With PBEsol, we obtain for SrLaBiZrO6 (space group R3) a calculated band gap of 3.3 eV. Calculations on trigonal Mg<sub>3</sub>Cd<sub>2</sub>HgSe<sub>6</sub> (space group P3m1, trigonal) with LDA yield a calculated band gap of 0.7 eV. Calculations on 18R-SnSe<sub>2</sub> with r2SCAN yield a calculated band gap of 0.9 eV. In the lab, SnSe2 (P-3m1) shows a band gap of 1.2 eV (300 K, optical absorption). With mTASK, we obtain for ZnO2 (space group Pa-3) (-1.5% uniaxial strain along [111]) a calculated band gap of 4.0 eV. When ZnO2 (Pa-3) is measured, the band gap is 4.6 eV (nanostructure, optical absorption). With vdW-DF, we obtain for Fe3N2 (space group I4/mmm) (spins alternating (110) planes) a calculated band gap of 0.0 eV. Calculations on IrCoAl2 (space group P4/mmm) (+1% biaxial strain in the (001) plane) with HSE06 yield a calculated band gap of 0.0 eV. Calculations on tetragonal Y<sub>4</sub>Au<sub>3</sub>Sb (space group I4/mmm, tetragonal) with HSE12s yield a calculated band gap of 0.0 eV. With HSE06, we obtain for orthorhombic AgZnTe<sub>2</sub> (space group Amm2, orthorhombic) a calculated band gap of 0.0 eV. Calculations on trigonal Ru<sub>2</sub>Mn (space group P-3m1, trigonal) (same cell size and shape as Fe<sub>2</sub>Mn) with r2SCAN yield a calculated band gap of 0.0 eV. With DD-r²SCANH, we obtain for CO<sub>2</sub>-III (under 4 GPa pressure) a calculated band gap of 11.7 eV. Calculations on orthorhombic Pb<sub>2</sub>GeTe<sub>3</sub> (space group Immm, orthorhombic) with PBEsol yield a calculated band gap of 0.4 eV. Calculations on triclinic C<sub>5</sub>H<sub>16</sub>N<sub>2</sub>O<sub>10</sub>P<sub>2</sub> (space group P-1, triclinic) (under 2 GPa pressure) with HSE06+D3(BJ) yield a calculated band gap of 5.6 eV. With GW (G0W0 from r²SCAN), we obtain for tetragonal Mg<sub>3</sub>BN<sub>3</sub> (space group P4/mmm, tetragonal) a calculated band gap of 1.7 eV. Calculations on Cs<sub>2</sub>AgBiBr<sub>6</sub> double perovskite ((111)-plane biaxial strain: +1%) with PBEsol yield a calculated band gap of 1.1 eV. In the lab, unstrained Cs2AgBiBr6 (Fm-3m) shows a band gap of 1.96 eV (indirect). Calculations on cubic SrZnYTaO<sub>6</sub> (space group F-43m, cubic) with HSE06 yield a calculated band gap of 4.2 eV. Calculations on In2Ga4SeS5 (space group Cm) (+1.8% shear strain between [010] and [100]) with HSE06+D3(BJ) yield a calculated band gap of 2.0 eV. With HSE06+D3(BJ), we obtain for monoclinic Mo<sub>3</sub>S<sub>2</sub>Se<sub>4</sub> (space group Cm, monoclinic) ((001)-plane biaxial strain: +1.5%) a calculated band gap of 1.4 eV. Calculations on SrSbVO5 (space group P-1) with r2SCAN yield a calculated band gap of 2.4 eV. With HSE06, we obtain for monoclinic Lu<sub>3</sub>Sc<sub>3</sub>P<sub>2</sub>As<sub>3</sub>Sb (space group Cm, monoclinic) a calculated band gap of 0.0 eV. With r²SCAN+SOC, we obtain for tetragonal Cs<sub>2</sub>MgBr<sub>2</sub>Cl<sub>2</sub> (space group I4/mmm, tetragonal) a calculated band gap of 4.9 eV. Calculations on CsMgBiCl6 (space group P312) (at 3 GPa) with DD-RSH-CAM yield a calculated band gap of 6.2 eV. Calculations on trigonal Hg<sub>3</sub>ZnS<sub>2</sub>Te<sub>2</sub> (space group P3m1, trigonal) ((0001)-plane biaxial strain: +2.4%) with r2SCAN yield a calculated band gap of 0.0 eV. With PBEsol+SOC, we obtain for trigonal Gd<sub>2</sub>CN<sub>2</sub>O<sub>2</sub> (space group P-3m1, trigonal) ((0001)-plane biaxial strain: -0.75%) a calculated band gap of 2.7 eV. With PBEsol, we obtain for rhombohedral Rb<sub>2</sub>Sn<sub>2</sub>O<sub>3</sub> (space group R-3m, rhombohedral) (strained +2.4% in shear between [1-100] and [0001]) a calculated band gap of 0.9 eV.